First-principles data

SevenNet-0 (machine-learned potential) predicts that FeMnLa3Sb3O14 (R-3m, #166) has an elastic constant C44 of 68.84 GPa, a highest zone-centre vibration of the computed cell of 677.3 cm⁻¹, an energy of mixing from La3Mn2Sb3O14 and La3Fe2Sb3O14 in the R-3m structure of 2.380 meV/atom, a Poisson's ratio (Hill average) of 0.298, a longitudinal speed of sound in a polycrystal of 6.164 km/s and a transverse speed of sound in a polycrystal of 3.306 km/s. DFT-HSE06 predicts that the (110) surface of MoRh2Zn (P4/mmm) (3.9 Å film) (remark: doubtful: the k-mesh, or the interpolation on it, may be too coarse) has a work function of 4.65 eV. BEEF-vdW gives the point defect Sn_Ta (site 2 of 2) in 4Hb-tantalum disulfide (on 1 of 12 sublattice sites) a density of states within about 0.4 eV of the Fermi level of 0.526 states/eV per atom. rVV10 predicts that tin(II) monofluorophosphate (P21/c, #14) has a volume of 15.0 Å³/atom. When it is measured, the volume is 14.88 Å³/atom (diffraction).